{"formula": "tetragonal Cu2SrGeSe4", "sg": "I-42m", "xc": "SevenNet-l3i5 (machine-learned potential)", "elastic constant C44 [GPa]": 11.65, "Poisson's ratio (Hill average)": 0.381, "longitudinal speed of sound in a polycrystal [km/s]": 3.236, "transverse speed of sound in a polycrystal [km/s]": 1.418, "elastic Debye temperature [K]": 164.8, "experiment": "Cu2SrGeSe4 (Ama2): Debye temperature 240 K (polycrystal, calorimetric, Cp/T against T^2)"}
{"formula": "trigonal VTa2SiC4", "sg": "P3m1", "xc": "PET-OMAD-S (machine-learned potential)", "elastic constant C44 [GPa]": 55.01, "Poisson's ratio (Hill average)": 0.338, "longitudinal speed of sound in a polycrystal [km/s]": 6.174, "transverse speed of sound in a polycrystal [km/s]": 3.053, "elastic Debye temperature [K]": 440.7}
{"formula": "rhombohedral YBO3", "sg": "R-3c", "xc": "SevenNet-l3i5 (machine-learned potential)", "elastic constant C44 [GPa]": 54.60, "Poisson's ratio (Hill average)": 0.326, "longitudinal speed of sound in a polycrystal [km/s]": 7.190, "transverse speed of sound in a polycrystal [km/s]": 3.652, "elastic Debye temperature [K]": 529.2}
{"formula": "rhombohedral In6PAs5", "sg": "R3", "xc": "GFN1-xTB (tight binding)", "elastic constant C44 [GPa]": 12.41, "Poisson's ratio (Hill average)": 0.366, "Vickers hardness (empirical estimate) [GPa]": 2.415, "longitudinal speed of sound in a polycrystal [km/s]": 3.720, "transverse speed of sound in a polycrystal [km/s]": 1.712, "elastic Debye temperature [K]": 189.7}